Simulation summary

## ordered In0.75Al0.25P (R3m), biaxially strained by -1% in the (0001) plane
GFN1-xTB (tight binding) results
energy relative to the unstrained cell: 2.036 meV/atom
mean in-plane stress, positive in tension: -1.280 GPa

## Fe1 Mn2 Pd4 Pt1 (Pmm2)
PBE results
remark: not the ground state
density of states within about 0.2 eV of the Fermi level: 0.806 states/eV per atom
spin polarisation near the Fermi level: -31.81 %
largest spin moment on one atom: 3.869 μB

## monoclinic InSe
GW (G0W0 from PBE) results
computed band gap: 1.57 eV
measured: InSe (hexagonal): band gap 1.32 eV (30 K)

## Bi1 S2 Tl1 (R-3m)
PET-MAD-S 1.6 (machine-learned potential) results
volume: 27.4 Å³ per atom
measured: volume 26.59 Å³/atom (295 K, diffraction)

## Ge1 Mo1 Si7 W3 (I4mm)
PBE results
lattice constant a: 4.583 Å
lattice constant c: 15.82 Å
density: 9.159 g/cm³
mean distance to the nearest neighbour: 2.609 Å
shortest distance from Si to its first shell of neighbours: 2.585 Å
longest distance from Si to its first shell of neighbours: 2.705 Å

## Cr1 N6 Nb4 Ta1 (P3m1), cell parameters taken from TiTaNb4N6
PBEsol results
magnetic moment: 0.05 μB per atom

## ordered GaTe0.75Se0.25 (P3m1)
PET-OMat-S+D3(BJ) (machine-learned potential) results
volume: 28.6 Å³ per atom

## MgZn5O6 (Cm), +1.6% biaxial strain in the (001) plane
PBE results
electron effective mass: 0.18 electron masses

## WC-type MoP, biaxially strained by -1% in the (10-10) plane
r2SCAN results
remark: without LO-TO splitting
highest zone-center phonon: 419 cm⁻¹
measured: unstrained MoP (P-6m2): highest zone-centre phonon 409 cm⁻¹ (single crystal, Raman at room temperature)

## Hf1 Se3 Sr1 (P4mm)
PBEsol results
remark: doubtful: the gap is so narrow that the bands may be inverted
hole mass (harmonic mean over directions): 0.610 m_e

## Ag2 O4 Pb1 Pd1 (I-4m2)
SevenNet-0 (machine-learned potential) results
volume: 14.3 Å³ per atom

## Cu6 Ir3 Pt1 (P-6m2)
PBEsol results
density of states within about 0.2 eV of the Fermi level: 0.941 states/eV per atom